PBE0 run on Na4FeO5 (P-1) finished: bandgap calculated with the PBE0 hybrid functional = 3.22 eV
PBE0 run on NaYS2 (R-3m) finished: bandgap calculated with the PBE0 hybrid functional = 3.97 eV; vs measured: NaYS2 (R-3m): optical gap = 4.01 eV (at room temperature, from photoluminescence excitation spectra, on an Eu-doped single crystal)
PBE0 run on CsK2BO3 (Pmmn) finished: bandgap calculated with the PBE0 hybrid functional = 5.19 eV
PBE0 run on Be2CoO3 (Cmc2_1) finished: bandgap calculated with the PBE0 hybrid functional = 5.81 eV
PBE0 run on BeMnSiO4 (I-4) finished: bandgap calculated with the PBE0 hybrid functional = 5.67 eV
PBE0 run on Rb2AuSn (P-4m2) finished: bandgap calculated with the PBE0 hybrid functional = 1.72 eV
PBE0 run on AlOCl (Pmmn) finished: bandgap calculated with the PBE0 hybrid functional = 8.01 eV
PBE0 run on CoSiF6 (R-3) finished: bandgap calculated with the PBE0 hybrid functional = 6.13 eV
PBE0 run on CdMnO2 (C2/m) finished: bandgap calculated with the PBE0 hybrid functional = 1.85 eV